DFT results

Formula	Symmetry	Case	Functional	Remark	Result	experiment
ordered In0.125Al0.875As0.875P0.125	Cm, #8	external pressure of 8 GPa	HSE06	-	computed minimum direct band gap 1.940 eV	-
C2H12Al2N2	P21/c, #14	-	HSE06+D3(BJ)	-	computed minimum direct band gap 5.806 eV	-
ordered Al0.625Ga0.375N	C222, #21	[100] axis strained uniaxially by +0.75%	DD-r2SCANH	-	computed minimum direct band gap 4.328 eV	-
B2CSe	I-42d, #122	same cell size and shape as B2CS	DD-RSH-CAM	-	computed minimum direct band gap 1.583 eV	-
BeTe	F-43m	+1.2% uniaxial strain along [110]	M08-SO	-	computed minimum direct band gap 6.292 eV	unstrained BeTe (F-43m): smallest direct gap = 4.2 eV
C14H14Cl2N2O4Pt	C2/c, #15	external pressure of 1.5 GPa	HSE06+D3	-	computed minimum direct band gap 3.395 eV	-
ordered MgSiSb0.5P0.5As	C2, #5	-	HSE06	-	computed minimum direct band gap 1.566 eV	-
Pb6S3SeTe2	Cm, #8	-	PBEsol	-	computed minimum direct band gap 0.854 eV	-
ordered Ga0.2Al0.8As	I-4m2, #119	[110] axis strained uniaxially by +1%	B3PW91	-	computed minimum direct band gap 2.482 eV	-
LaVS4	I41/a	-	evGW@r2SCAN	-	computed minimum direct band gap 2.549 eV	-
stannite-type Cu2CdSiTe4	-	(100)-plane biaxial strain: -1.5%	HSE06	-	computed minimum direct band gap 1.274 eV	-
ordered In0.8Ga0.2As	I-4, #82	-	HISS	-	computed minimum direct band gap 0.962 eV; m_h* (harmonic average over directions) 0.113 m_0	In0.8Ga0.2As (alloy, F-43m): band gap = 0.51 eV (film, 300 K, direct, epitaxial single crystal on (100) GaAs, n = 1e17 to 1e18 cm-3, electroreflectance)
Ag2CaSiS4	Pmn21, #31	biaxially strained by +3% in the (001) plane, cell otherwise fixed	HSE06	-	computed minimum direct band gap 3.110 eV; median of the optical transition energies 7.084 eV	-
PbCl2-type CdF2	-	(010)-plane biaxial strain: +3%	BLYP	-	computed minimum direct band gap 2.866 eV	unstrained CdF2 (Fm-3m): smallest direct gap = 8.7 eV
BiSF	P3m1, #156	-	r2SCAN+D3(BJ)	-	computed minimum direct band gap 1.862 eV	-
AlSbO4	Cmcm, #63	-	HSE06	-	computed minimum direct band gap 3.245 eV	-
Pb2LiCuS2F2	P-4m2, #115	biaxially strained by -3.6% in the (001) plane, cell otherwise fixed	HSE06	-	computed minimum direct band gap 2.415 eV; m_h* (harmonic average over directions) 0.753 m_0; ΔE vs. the undeformed cell 25.88 meV/atom; half-trace of the in-plane stress tensor (compression negative) -6.902 GPa	-
RuO4	C2/c	-2% biaxial strain in the (001) plane	r2SCAN+D3(BJ)	-	computed minimum direct band gap 2.635 eV	-
Rb2KAg3Sb2	R-3m	-	B3LYP	-	computed minimum direct band gap 2.371 eV	-
yttrium carbide Y4C3	I-43d, #220	-	evGW@r2SCAN	-	computed minimum direct band gap 0.953 eV	-
Se2Br	C2/m	-	evGW0@r2SCAN	-	computed minimum direct band gap 1.734 eV	-
Cs2GeClBr3	Immm, #71	-	PBEsol	-	computed minimum direct band gap 1.174 eV	-
ordered Mg0.25Hg0.25Zn0.5Te0.25Se0.75	Cm, #8	biaxially strained by +3% in the (001) plane, cell otherwise fixed	HSE06	-	computed minimum direct band gap 1.571 eV; m_h* (harmonic average over directions) 0.303 m_0; ΔE vs. the undeformed cell 14.86 meV/atom; half-trace of the in-plane stress tensor (compression negative) 2.915 GPa	-
strontium tin vanadium oxide SrSnV2O8	P-3m1, #164	-	optB88-vdW	doubtful: the cell's symmetry or starting geometry may have kept it from a lower structure	computed minimum direct band gap 3.302 eV	-